First-principles data

Q: What does r²SCAN give for BaTeSe2 (P4mm)?
A: The theoretical band gap Eg is 0.00 eV.

Q: What does HSE give for Ti3Rh2Pt2 (C2/m)?
A: The theoretical band gap Eg is 0.00 eV.

Q: What does GGA-PBEsol give for a (10-10)-oriented LaPdIn surface (P-62m) (film 6.6 angstroms in thickness)?
A: The theoretical band gap Eg is 0.00 eV.

In experiments on PbSe (Fm-3m), the band gap is 0.26 eV (295 K, optical absorption edge).
Task: estimate the DFT-LDA result for lead selenide (P6_3/mmc).
Answer: theoretical band gap Eg 0.00 eV

In experiments on KTaO3 (Pm-3m), the band gap is 3.5 eV (n-type).
Q: What does r2SCAN+SOC give for potassium tantalate (R-3)?
A: The theoretical band gap Eg is 5.07 eV.

Q: What does HISS give for a (010)-oriented RbAgH2Br4 surface (I222) (film 12.1 angstroms in thickness)?
A: The theoretical band gap Eg is 4.93 eV.

Q: What does HSE give for a (100)-oriented InAl2Sb3 surface (C2) (film 6.7 angstroms in thickness)?
A: The theoretical band gap Eg is 0.67 eV.

Task: estimate the mBEEF result for a (110)-oriented Y2ZnAl surface (Fm-3m) (film 5.0 angstroms in thickness).
Answer: theoretical band gap Eg 0.00 eV

Task: estimate the HISS result for a (110) film of HfTiMnRh (about 9 Å thick, with Co for the outermost Mn).
Answer: theoretical band gap Eg 0.00 eV

Task: estimate the GGA-PBEsol result for Pt10CdSbSi2 (I4/mmm).
Answer: theoretical band gap Eg 0.00 eV

Q: What does GW (G₀W₀@HSE06) give for Ti3SiO8 (P3m1)?
A: The theoretical band gap Eg is 6.75 eV.

Q: What does HSE give for a (010)-oriented CaPdGe surface (P2_1/c) (film 5.7 angstroms in thickness)?
A: The theoretical band gap Eg is 0.00 eV.

As measured, bulk In2O3 (cubic, Ia-3) has a band gap of 2.8 eV.
Task: estimate the r2SCAN+D3(BJ)-ATM result for the (11-20) surface of In2O3 (R-3) (11.1 Å film).
Answer: theoretical band gap Eg 1.46 eV

Task: estimate the HISS result for a (10-10)-oriented CoAuCu4Sn6 surface (P-3m1) (film 7.1 angstroms in thickness).
Answer: theoretical band gap Eg 0.00 eV

Q: What does GGA-PBEsol give for a (100)-oriented BaMnPF surface (P4/nmm) (film 5.9 angstroms in thickness)?
A: The theoretical band gap Eg is 0.00 eV.

Q: What does mBEEF give for a (10-10)-oriented ordered Cs0.5K0.5NaTe surface (P-3m1) (film 9.3 angstroms in thickness)?
A: The theoretical band gap Eg is 1.65 eV.

Task: estimate the HSE result for a (100)-oriented Pt2AuGa2 surface (P4/mbm) (film 3.7 angstroms in thickness).
Answer: theoretical band gap Eg 0.00 eV

Experiment gives Ni3P (I-4) a band gap of 0 eV (a metal, no gap).
Task: estimate the HISS result for trinickel phosphide (Cmcm).
Answer: theoretical band gap Eg 0.00 eV

Task: estimate the DFT-LDA result for BaCuBi (P-6m2).
Answer: theoretical band gap Eg 0.00 eV

Task: estimate the HSEsol result for a (100)-oriented Mg2Zn2Al surface (P4/mbm) (film 16.5 angstroms in thickness).
Answer: theoretical band gap Eg 0.00 eV

Task: estimate the vdW-DF-cx result for ScAgGe (P-6m2).
Answer: theoretical band gap Eg 0.00 eV

Q: What does HSE give for a (10-11)-oriented Mg6Pt2Ag surface (P-3m1) (film 3.6 angstroms in thickness)?
A: The theoretical band gap Eg is 0.00 eV.

When bulk Bi2O3 (α, monoclinic, P21/c) is measured, the band gap is 2.8 eV.
Q: What does HSE give for a (010)-oriented bismuth oxide surface (Pbcn) (film 5.2 angstroms in thickness)?
A: The theoretical band gap Eg is 4.04 eV.

Q: What does HSE give for CoCu3Al6 (P3m1)?
A: The theoretical band gap Eg is 0.00 eV.

Q: What does GGA-PBEsol give for a (100)-oriented Zr4N5 surface (I4/m) (film 3.6 angstroms in thickness)?
A: The theoretical band gap Eg is 0.00 eV.

Q: What does HSE give for a (010)-oriented Ti3C2N surface (Immm) (film 10.6 angstroms in thickness)?
A: The theoretical band gap Eg is 0.00 eV.

Q: What does LAK give for ordered CaCd0.5Hg0.5Ge (P-4m2)?
A: The theoretical band gap Eg is 0.00 eV.

Task: estimate the HISS result for LaSnO (P4/nmm).
Answer: theoretical band gap Eg 0.00 eV

Q: What does HSE12 give for a thin (010)-oriented layer of NbPd2 (roughly 10 Å in thickness, outermost Pd sites occupied by Ni)?
A: The theoretical band gap Eg is 0.00 eV.

Task: estimate the GGA-PBEsol result for TiRuIr2O8 (Imm2).
Answer: theoretical band gap Eg 0.00 eV

Task: estimate the r²SCAN result for the (110) surface of CuPtSb (Cmce) (9.8 Å film).
Answer: theoretical band gap Eg 0.00 eV

When bulk YbFe2Ge2 (I4/mmm) is measured, the band gap is 0 eV (a metal, no gap).
Task: estimate the HSE result for a (100)-oriented YbFe2Ge2 surface (I4/mmm) (film 7.7 angstroms in thickness).
Answer: theoretical band gap Eg 0.00 eV